{"compound": "AuNCO", "space_group": "Cmcm", "method": "DFT-LDA", "average volume per atom [Å³/atom]": 13.8}
{"compound": "In3GaAs2Sb2", "space_group": "Pmm2", "method": "DFT-LDA", "average volume per atom [Å³/atom]": 29.4}
{"compound": "CdGa4As4Se", "space_group": "R3m", "system": "+1% uniaxial strain along [11-20]", "method": "r2SCAN meta-GGA", "average volume per atom [Å³/atom]": 23.9}
{"compound": "CuFeGa₈Rh₆", "space_group": "I4/mmm", "method": "DFT (PBEsol)", "average volume per atom [Å³/atom]": 13.2}
{"compound": "Ti2Nb4Mo8AlAg", "space_group": "C2/m", "system": "+0.8% uniaxial strain along [100]", "method": "HSE06 hybrid DFT", "average volume per atom [Å³/atom]": 16.1}
{"compound": "Cd3HgZn4Se8", "space_group": "R3m", "system": "at 6 GPa", "method": "SevenNet-0 (machine-learned potential)", "average volume per atom [Å³/atom]": 24.3}
{"compound": "Ge₃V₅", "space_group": "P6₃/mcm", "system": "(0001) in-plane biaxial strain of -1.5%", "method": "DFT (PBEsol)", "average volume per atom [Å³/atom]": 13.3, "observed": "unstrained Ge3V5 (P63/mcm): volume 14.23 Å³/atom (diffraction)"}
{"compound": "O₃SrTi", "space_group": "Amm2", "method": "PBEsol+U", "remark": "doubtful", "average volume per atom [Å³/atom]": 11.9, "observed": "O3SrTi (Pm-3m): volume 11.85 Å³/atom (diffraction)"}
{"compound": "Ag3TeO3F3", "space_group": "R3", "method": "r2SCAN meta-GGA", "average volume per atom [Å³/atom]": 14.2}
{"compound": "CuPTe₃", "space_group": "P4₂/mnm", "method": "r2SCAN meta-GGA", "average volume per atom [Å³/atom]": 27.8}
{"compound": "GeMn₂V", "space_group": "P4/mmm", "method": "OFR2", "average volume per atom [Å³/atom]": 11.7}
{"compound": "C11b AlCr₂", "system": "under uniaxial strain of +1.5% in the [001] direction", "method": "HSE06 hybrid DFT", "average volume per atom [Å³/atom]": 12.3}